Calculated properties

Formula; Space group; System; Functional; Volume [Å³/atom]; experiment
BaSr3Zn2; P4mm; ε_[001] = -1%, uniaxial; SevenNet-0 (machine-learned potential); 39.8; -
CuSnS3; R-3; -; HSE06+D3(BJ); 19.8; -
rock-salt CsF; Fm-3m; ε_[001] = +1.6%, uniaxial; PBEsol; 26.7; unstrained CsF (Fm-3m): volume 27.11 Å³/atom (diffraction)
Zn3S2Te; P3m1; -1% (0001) biaxial strain; PET-MAD-S 1.6 (machine-learned potential); 22.1; -
CaGeTe2; P4/mmm; -; r2SCAN; 29.9; -
Ta2Nb3V; R-3m; -; HSE06; 17.5; -
PtCuZn; I4mm; -; r²SCAN-L; 13.6; -
Mg2CdZnTe4; Cm; ε_[010] = +1.5%, uniaxial; PET-OMat-S (machine-learned potential); 33.9; -
Zn2Sn; Fm-3m; -; PBEsol; 20.9; -
Ag2HgGeSe3Te; Cm; P = 4 GPa; PET-OMAD-S+D3(BJ) (machine-learned potential); 22.8; -
Cd2SSe; R3m; +1.5% biaxial strain in the (0001) plane; PET-OMat-S (machine-learned potential); 28.5; -
Ga3Al3N4As2; P3m1; -; PET-OMat-S (machine-learned potential); 14.7; -
SnCGeSi5; Pmm2; -; PBEsol; 18.9; -
LaSeO3H; P2_1/m; -; BEEF-vdW; 19.9; -
Mg3YCu4; P4/mmm; -; PET-OMAD-S (machine-learned potential); 16.6; -
cuprite Cu2O; -; -; PBEsol+U; 12.4; volume 12.96 Å³/atom (diffraction)